MoPt2Al4 [R-3m] by HSE06 => computed Eg 0.0 eV
Ag2SiO3 [P212121], +0.8% uniaxial strain along [010] by HSE06 => computed Eg 2.1 eV
InTi7N2 [Fm-3m] by r2SCAN => computed Eg 0.0 eV
magnesium metasilicate orthopyroxene, +1.5% shear strain between [010] and [001] by PBEsol => computed Eg 4.7 eV; vs measured: unstrained MgSiO3 (enstatite, Pbca): band gap = 8.8 eV (300 K, normal-incidence specular reflectance)
wolframite-type gallium tantalate, -2% biaxial strain in the (010) plane by r2SCAN => computed Eg 4.2 eV; vs measured: unstrained GaTaO4 (P2/c): band gap = 4.61 eV (powder, diffuse reflectance)
α-SrSiO3 [C2/c] by HSE06 => computed Eg 6.4 eV
Ba4AsI5 [Immm] by HSE06 => computed Eg 2.1 eV
AlCuAgHf [F-43m] by MS1 => computed Eg 0.0 eV
NiPd2PtGe4 [Pm] by HSE12s => computed Eg 0.0 eV
ZrGeW2Si2 [Amm2] by r²SCAN+SOC => computed Eg 0.0 eV
SnZnCa [P63/mmc] by PBEsol => computed Eg 0.0 eV
Cd2MgTe3 [C2], +4.5% shear strain between [100] and [010] by HISS+SOC => computed Eg 1.7 eV
Na2O (sodium oxide) [Fd-3m], +2% biaxial strain in the (111) plane by r²SCAN0 => computed Eg 3.1 eV
BaGeAs2O8 [C2/m] by LC-ωPBE => computed Eg 10.7 eV
NiLiNa2H6 [Fm-3m] by LDA (VWN) => computed Eg 0.0 eV
NbPt3S3Se5 [P3m1], +1.5% uniaxial strain along [0001] by GFN1-xTB (tight binding) (remark: doubtful: this method may have relaxed the cell to another structure than the given one) => computed Eg 0.0 eV
Sn2Ge2SeTe3 [Cm], +4.5% shear strain between [010] and [001] by HSE06@PBE => computed Eg 0.5 eV
BaAg2CuF8 [I-4], at 5 GPa by PBEsol+DMFT => computed Eg 0.0 eV
AlCuCoRu [P4mm], +1.5% shear strain between [001] and [110] by vdW-DF => computed Eg 0.0 eV
MgCu3 [Pm-3m], on the lattice of Cu3Ag by r2SCAN => computed Eg 0.0 eV
Ti4N5 [I4/m], +1.8% shear strain between [110] and [001] by optB88-vdW => computed Eg 0.0 eV
CuCl2 (copper(II) chloride), isolated sheet, -2.4% uniaxial strain in its plane, at right angles to a shortest lattice vector by r2SCAN (remark: doubtful) => computed Eg 0.8 eV
Cs6OS2 [P-3m1], at 0.5 GPa by HSE06 => computed Eg 3.1 eV
BiTi2LaO6 [I4mm] by WC => computed Eg 0.0 eV
Pt2TiS2Se4 [Cm] by r²SCAN+rVV10 => computed Eg 0.6 eV
Cr3Te2Se2 [C2/m], spins ferromagnetic by HSE06 => computed Eg 0.0 eV
C18H10Te2 [P21/c] by HSE06+D3(BJ) => computed Eg 2.7 eV
Ga2B4N5P [P3m1] by HISS => computed Eg 0.0 eV
Al4GaN2As3 [I-4m2], on the lattice of InAl4N2As3 by HSE06 => computed Eg 0.0 eV
Ir7CoPd4 [C2] by v2-sregTM => computed Eg 0.0 eV
VY3O6 [R3] by HSE06 (remark: doubtful: the run may have ended in a false, metastable or unconverged electronic or spin state) => computed Eg 0.0 eV
NiZn2Ag3Na3O6 [P31m] by revTPSS => computed Eg 0.0 eV